When Fe2MgB2 (I4/mmm, tetragonal) (in the LuFe2B2 lattice) is calculated with DFT (PBE), the magnetization M is 0.5 Bohr magnetons per atom.
When TaNbCrN3 (Imm2) is calculated with DFT-LDA, the magnetization M is 0.4 Bohr magnetons per atom.
When TiRuSr2O6 (P4/mmm, tetragonal) ((001) plane strained biaxially by +1.6%) is calculated with DFT (PBEsol) (remark: doubtful), the magnetization M is 0.1 Bohr magnetons per atom.
We ran PBE+U on Mg17Eu2Ir4 (I-42m) and found that its magnetization M is 0.6 Bohr magnetons per atom.
When an atomically thin sheet of ordered VS1.5Se0.5 is calculated with DFT (r2SCAN), the magnetization M is 0.3 Bohr magnetons per atom.
When CrNaN2 (I-42d, tetragonal) (+1.6% equibiaxial strain in (001), other strain components zero) is calculated with AM05, the magnetization M is 0.2 Bohr magnetons per atom.
We ran PBE+U on Ni3V2P2O14 (P-1, triclinic) and found that its magnetization M is 0.2 Bohr magnetons per atom.
When VTaTi2ZrN5 (Imm2, orthorhombic) is calculated with DFT-LDA, the magnetization M is 0.0 Bohr magnetons per atom.
When CoMo8Si2Sb4 (I-42m, tetragonal) is calculated with DFT (PBE), the magnetization M is 0.0 Bohr magnetons per atom.
When MoMn6Sr4O16 (I-43m, cubic) is calculated with DFT (r2SCAN), the magnetization M is 0.9 Bohr magnetons per atom.
We ran revPBE on FeMnB8 (P2/m, monoclinic) (-3% strain applied along the [001] axis) and found that its magnetization M is 0.0 Bohr magnetons per atom.
When Na4Cr3Mn3O12 (F222) is calculated with PBE+U, the magnetization M is 0.9 Bohr magnetons per atom.
When Mn8Cs3O17 (C2/m, monoclinic) is calculated with PBE+U, the magnetization M is 0.9 Bohr magnetons per atom.
When Mn2CuAsSe4 (Cm, monoclinic) ((001) plane strained biaxially by -2%) is calculated with DFT (PBEsol), the magnetization M is 0.0 Bohr magnetons per atom.
When NiRhCo2P2 (P-62m, hexagonal) (external pressure of 10 GPa) is calculated with DFT (PBE), the magnetization M is 0.1 Bohr magnetons per atom.
We ran DFT (PBE) on ZrNiSb (Pnma) and found that its magnetization M is 0.0 Bohr magnetons per atom.
When VHfS4 (P-6m2, hexagonal) (in the ferromagnetic phase) is calculated with PBE+D3(BJ), the magnetization M is 0.1 Bohr magnetons per atom.
When CrN (I4/mmm, tetragonal) (external pressure of 10 GPa) is calculated with DFT (PBEsol), the magnetization M is 0.0 Bohr magnetons per atom.
When AuMn (Pm-3m, cubic) is calculated with DFT-LDA (remark: not the ground state), the magnetization M is 1.9 Bohr magnetons per atom.
When FeSrCO2 (P4/mmm, tetragonal) (-1.5% strain applied along the [001] axis) is calculated with PW91+U, the magnetization M is 0.4 Bohr magnetons per atom.
We ran DFT (PBE) on NiCu (Pm-3m) and found that its magnetization M is 0.1 Bohr magnetons per atom.
When NiPt2Fe (Pmmm, orthorhombic) is calculated with DFT (PBEsol), the magnetization M is 1.0 Bohr magnetons per atom.
We ran DFT-LDA on CsCl-type CuGd and found that its magnetization M is 3.5 Bohr magnetons per atom.
We ran PBE+U on Gd3Ag4Si6 (I4/mmm) and found that its magnetization M is 1.7 Bohr magnetons per atom.
We ran WC on Ni3PtCo3Fe (P-4m2, tetragonal) and found that its magnetization M is 1.2 Bohr magnetons per atom.
We ran HSE03 on 3C-RuBaO3 and found that its magnetization M is 0.4 Bohr magnetons per atom. When it is measured, the saturation moment per atom is 0.16 μB (3C cubic perovskite).
We ran DFT (r2SCAN) on H2InFeO4 (Pm) (remark: not the ground state) and found that its magnetization M is 0.6 Bohr magnetons per atom.
We ran revPBE on cubic FeLaO3 (external pressure of 2 GPa) and found that its magnetization M is 0.6 Bohr magnetons per atom. Experimentally, FeLaO3 (orthorhombic perovskite, Pnma) at ambient pressure has a saturation moment per atom of 0.0088 μB (single crystal, in a saturating field, weak ferromagnetic moment of canted antiferromagnet).
We ran DFT (r2SCAN) on CoFe4 (R-3m, rhombohedral) and found that its magnetization M is 2.5 Bohr magnetons per atom.
When ordered FeSe0.75Te0.25 (Pmm2, orthorhombic) ((001) plane strained biaxially by +1%) is calculated with DFT (PBEsol) (remark: doubtful), the magnetization M is 0.9 Bohr magnetons per atom.
We ran PBE+U on ZnCoO2 (P3m1, trigonal) (P3m1 chemical order, 17% hetero-pairs) and found that its magnetization M is 0.8 Bohr magnetons per atom.
When L12 MnPd3 (Pm-3m) is calculated with WC, the magnetization M is 1.1 Bohr magnetons per atom.